Simulation summary

* stannite Cu₂S₄SiZn: r²SCAN V/N 18 A^3/atom; vs expt.: Cu2S4SiZn (Pmn21): volume = 18.26 Å³/atom (296 K, diffraction)
* tetragonal Ce₂CuO₄ (I4/mmm): r²SCAN V/N 13 A^3/atom
* LiAgCrO4 (I-4): MACE-MPA-0 (machine-learned potential) V/N 16 A^3/atom
* tetragonal AuCoRh₆ (P4/mmm): PET-OMat-S (machine-learned potential) (remark: not the ground state) V/N 14 A^3/atom
* triclinic AsSbSe₄ (P-1): PET-OMAD-S+D3(BJ) (machine-learned potential) V/N 24 A^3/atom
* monoclinic GeSi₁₃ (Cm): GFN1-xTB (tight binding) V/N 22 A^3/atom
* stannite Cu2HgGeS4 (I-42m): r²SCAN V/N 20 A^3/atom; vs expt.: volume = 19.84 Å³/atom (diffraction)
* trigonal Au₃Ni₆PdSn₂ (P-3m1): PBEsol V/N 14 A^3/atom
* C22H24S2 (P-1): r2SCAN+D4 V/N 9 A^3/atom; vs expt.: volume = 9.79 Å³/atom (300 K, diffraction)
* trigonal SeSn₃Te₂ (P3m1), 33% unlike-species pairs, P3m1 ordering: PBEsol V/N 29 A^3/atom
* tetragonal InLa₂Ni₄Si₃ (P-4m2), -3% uniaxial deformation along [100]: PBEsol V/N 17 A^3/atom
* tetragonal Pd₆Si (P4/mmm), at 4 GPa: HSE06 V/N 15 A^3/atom
* cubic FePt₄Zr (F-43m): PBEsol V/N 16 A^3/atom
* rhombohedral Hf₃In₂ (R-3m), at 2 GPa: SCAN+rVV10 V/N 21 A^3/atom
* triclinic GeO₁₂Si₃Zn₄ (P-1), at 10 GPa: PBEsol V/N 8 A^3/atom
* NbPtAg3Pd (C2/m): r²SCAN V/N 16 A^3/atom